Calculated properties

La4Ni3O10 in I4/mmm, +1% uniaxial strain along [001] by DFT-PBEsol → a 3.788 angstrom, c-axis length 27.71 angstrom, ρ 7.449 g/cc, average nearest-neighbor distance ⟨d$_{NN}$⟩ 2.069 angstrom, shortest bond length from O to its first coordination sphere 1.894 angstrom, longest center-to-vertex distance in the O coordination polyhedron 2.106 angstrom [experimental value: unstrained La4Ni3O10 (Fmmm): density = 7.16 g/cm³ (powder, 298 K, from literature cell parameters, X-ray density); unstrained La4Ni3O10 (I4/mmm): a = 3.843, c = 27.942 Å (single crystal, 301.15 K, single-crystal X-ray diffraction)]
alpha-quartz SiO$_{2}$ in P3$_{1}$21, +2.25% equibiaxial strain in (0001) by DFT-PBEsol → a 5.070 angstrom, c-axis length 5.436 angstrom, ρ 2.473 g/cc, average nearest-neighbor distance ⟨d$_{NN}$⟩ 1.622 angstrom, shortest bond length from Si to its first coordination sphere 1.622 angstrom, longest center-to-vertex distance in the Si coordination polyhedron 1.624 angstrom [experimental value: unstrained SiO2 (alpha quartz, P3121): a = 4.913, c = 5.405 Å (298 K, X-ray powder diffraction); unstrained SiO2 (β-quartz (low-temperature form, trigonal), P3121): density = 2.65 g/cm³ (293 K)]